[DFT (PBE)] ScAlO3 perovskite (Pnma): cell length a = 5.264 Å, b = 7.299 Å, lattice parameter c = 4.974 Å, density ρ = 4.169 g/cm^3, avg. NN distance r_NN = 1.942 Å, shortest center-to-vertex distance in the Al coordination polyhedron = 1.899 Å; vs lab value: a = 5.232, b = 7.205, c = 4.937 Å (283 K, diffraction, on the paper's own axes), density = 4.28 g/cm³ (perovskite)
[rev-vdW-DF2] SnBi4Te7 (P-3m1), +3.6% biaxial strain in the (0001) plane: cell length a = 4.598 Å, lattice parameter c = 23.14 Å, density ρ = 7.240 g/cm^3, avg. NN distance r_NN = 3.160 Å, shortest center-to-vertex distance in the Sn coordination polyhedron = 3.208 Å, maximum distance from Sn to its first-shell neighbors = 3.208 Å; vs lab value: unstrained SnBi4Te7 (trigonal, P-3m1): a = 4.392 Å
[DFT (PBE)] CoPt2NiSi4 (Pm): cell length a = 5.317 Å, b = 3.476 Å, lattice parameter c = 5.897 Å, density ρ = 9.449 g/cm^3, avg. NN distance r_NN = 2.335 Å, β (conventional cell) = 90.54 °
[DFT (PBEsol)] Ge3Si5 (Cm): cell length a = 12.93 Å, b = 3.902 Å, lattice parameter c = 6.746 Å, density ρ = 3.551 g/cm^3, avg. NN distance r_NN = 2.367 Å, β (conventional cell) = 100.0 °